[HSE06 hybrid DFT] Pd8AuZn2 (C2/m), (001) surface, 17.8 Å film (remark: doubtful: it includes the strain energy of another functional's geometry): γ_surf = 1.55 J m-2
[HSE06 hybrid DFT] tetragonal As₅In₇Sb₂ (I4̄m2, No. 119), Sn atom occupying an In lattice site (SnIn) (site 4 of 4), 1-in-14 replacement: calculated electronic gap between occupied and empty levels = 0.000 eV
[r2SCAN meta-GGA] tetragonal Ni₂Si₂Zr (P4/nmm, No. 129): enthalpy of formation = -0.84 eV atom⁻¹
[HSE06 hybrid DFT] 2H-BaNiO₃: volume = 13.2 Å^3/atom [experiment: volume 13.20 Å³/atom (diffraction)]
[r2SCAN meta-GGA] tetragonal MoO₄Sn (I4₁md, No. 109), W atom occupying a Mo lattice site (WMo), 1-in-4 replacement (remark: not the ground state; doubtful): substitution energy = -0.05 eV
[PET-OMat-S (machine-learned potential)] trigonal CdSSeZn (P3m1, No. 156), neutral Se monovacancy (VSe) (site 1 of 4), 48-atom supercell, elemental reference states: E_f = 1.99 eV
[r2SCAN meta-GGA] Se₈TaZr₃, neutral Se monovacancy (VSe) (site 1 of 4) in a sheet, 36-atom supercell, elemental reference states: E_f = 2.70 eV
[HSE06+D3] monoclinic S₄SnZr (P2₁/m, No. 11): calculated smallest direct gap = 2.282 eV